Calculated properties

PBE0@PBE run on orthorhombic SnBaO₃ (Cmmm, orthorhombic), with the lattice vectors of PbSnO₃ finished: calculated band gap Eg = 2.97 eV; vs observed: unstrained SnBaO3 (perovskite, Pm-3m): band gap = 3.1 eV
DFT (PBE) run on monoclinic Cd₄Co₃ (C2/m, monoclinic) finished: calculated band gap Eg = 0.00 eV
PBEsol0 run on rhombohedral ordered NaCl₀.₈Br₀.₂ (R-3m, rhombohedral), (0001)-plane biaxial strain: -0.75% finished: calculated band gap Eg = 6.12 eV
HSEsol run on CdMnTe2 (P-3m1) finished: calculated band gap Eg = 0.00 eV; vs observed: CdMnTe2 (alloy, F-43m): band gap = 2.2 eV (293 K, optical absorption edge)